First-principles data

- BaNiPdAs2 (space group P2_1/m), 1 + 1 superlattice: PET-OMat-S (machine-learned potential) bulk modulus K 51 GPa
- LaZn2 (space group P6/mmm): r2SCAN electronic density of states near the Fermi level (within about 0.4 eV) 0.916 states/eV per atom
- LaYBr3Cl3 (space group P-6), 1 + 1 superlattice: MACE-MPA-0 (machine-learned potential) volume per atom 28.2 Å3/atom
- Y2Ir2MgAl (space group Pmma), 2 + 2 superlattice: PBE calculated VBM–CBM gap 0.00 eV
- BaSrW2O6 (space group P4/mmm): PBE electronic density of states near the Fermi level (within about 0.4 eV) 0.334 states/eV per atom
- TaNbS2F4 (space group P4/mmm), 1 + 1 superlattice: PBEsol electronic density of states near the Fermi level (within about 0.4 eV) 0.444 states/eV per atom
- InGaSb2 (space group P3m1), 3 + 3 superlattice: PET-MAD-S 1.6 (machine-learned potential) heat of formation -0.20 eV atom⁻¹
- WTe2, sheet: HSE06@PBE valence band maximum below the vacuum level 4.71 eV
- PdPtTe2Se2 (space group P3m1), 2 + 2 superlattice: PBEsol mass per unit volume 9.138 g/cc, mean distance to the closest neighbouring atom 2.598 Å, a-axis lattice constant 3.909 Å, c-axis length 19.62 Å, average distance from Pd to its 6 nearest neighbors 2.611 Å, average distance from Pt to its 6 nearest neighbors 2.611 Å
- Bi2SSe2, freestanding sheet, two layers, turned 180°, Se over Bi: PET-OMat-S+D3(BJ) (machine-learned potential) interlayer binding energy of the bilayer 0.317 J m-2
- ZrSSe, freestanding sheet, two layers, turned 180°, Se over Zr: PET-MAD-S 1.6+D3(BJ) (machine-learned potential) interlayer binding energy of the bilayer 0.334 J m-2
- Co2NiPdGeSi3 (space group Pm), 2 + 2 superlattice: PW91 electronic density of states near the Fermi level (within about 0.4 eV) 0.330 states/eV per atom
- In2NaLiO2 (space group P4/mmm), 1 + 1 superlattice: MACE-MPA-0 (machine-learned potential) modulus of rigidity (Hill average) 38.17 GPa, polycrystalline Young's modulus (Hill) 96.66 GPa, second-order elastic constant C11 111.2 GPa, second-order elastic constant C12 29.16 GPa, second-order elastic constant C13 26.43 GPa, second-order elastic constant C33 280.2 GPa
- Bi3N4, freestanding sheet, two layers, parallel, N over Bi: PBE+D3(BJ) WF 6.17 eV
- Li2CuAgF4 (space group P-3m1), 2 + 2 superlattice: PBEsol electronic density of states near the Fermi level (within about 0.4 eV) 0.222 states/eV per atom
- FeMnB2 (space group Pmc2_1): PBEsol magnetic moment 0.77 μB/atom; vs experimental value: FeMnB2 (alloy, Pnma): saturation moment per atom = 0.6816 μB (magnetometry)
- ZrSnO4 (space group P2_1/c): r2SCAN mass per unit volume 6.044 g/cc, mean distance to the closest neighbouring atom 2.070 Å, a-axis lattice constant 5.817 Å, unit-cell parameter b 4.816 Å, c-axis length 5.793 Å, ∠(a, c) of the conventional cell 111.9 °
- VGeO4 (space group Cmmm), 1 + 1 superlattice: SevenNet-0 (machine-learned potential) modulus of rigidity (Hill average) 78.19 GPa, polycrystalline Young's modulus (Hill) 209.2 GPa, max. Γ phonon freq. (computed cell) 722.2 cm^-1, Poisson's ratio (Hill) 0.338, longitudinal sound velocity vl (polycrystalline) 7.868 km/s, transverse elastic wave velocity in the polycrystal 3.891 km/s
- MgCdGe2As4 (space group P222_1), 2 + 2 superlattice: MACE-MPA-0 (machine-learned potential) heat of formation -0.18 eV atom⁻¹
- HfZrH4 (space group R-3m): PBEsol heat of formation -0.62 eV atom⁻¹
- Cd2STe (space group P-4m2): PBEsol volume per atom 29.3 Å3/atom
- LaGe2 (space group P6/mmm): MACE-MPA-0 (machine-learned potential) volume per atom 24.4 Å3/atom
- SbBiSeTe2, freestanding sheet: PBEsol+D3 (remark: doubtful) E_vac − E_CBM 4.41 eV
- CrFeTe2 (space group Pmma), 1 + 1 superlattice: SevenNet-l3i5 (machine-learned potential) (remark: not the ground state) heat of formation 0.02 eV atom⁻¹